Calculated properties

## Ga2AlAs3 (I-4m2, #119), +3% biaxial strain in the (001) plane
PBE results
volume: 24.4 Å3/atom

## Cs2FI (R-3m, #166)
PBEsol results
volume: 38.0 Å3/atom

## CoZnCr4O8 (F-43m)
r2SCAN results
volume: 10.4 Å3/atom

## β-AgMgSb (P4/nmm)
PET-OMat-S (machine-learned potential) results
volume: 22.8 Å3/atom
observed: AgMgSb (I-4c2): volume 22.27 Å³/atom (diffraction)

## LaPt2Si (R-3m, #166)
BLYP results
volume: 21.8 Å3/atom

## Cu2ZnSnO4 (P4mm, #99)
rev-vdW-DF2 results
volume: 14.5 Å3/atom

## FeRu (P4/mmm, #123), -1% uniaxial strain along [100]
PBE results
remark: doubtful
volume: 12.1 Å3/atom

## Co4Cu3Al7 (P3m1, #156)
EAM (force field) results
remark: doubtful: it relaxed to a cell whose proportions differ from the given one's by over 8%
volume: 13.9 Å3/atom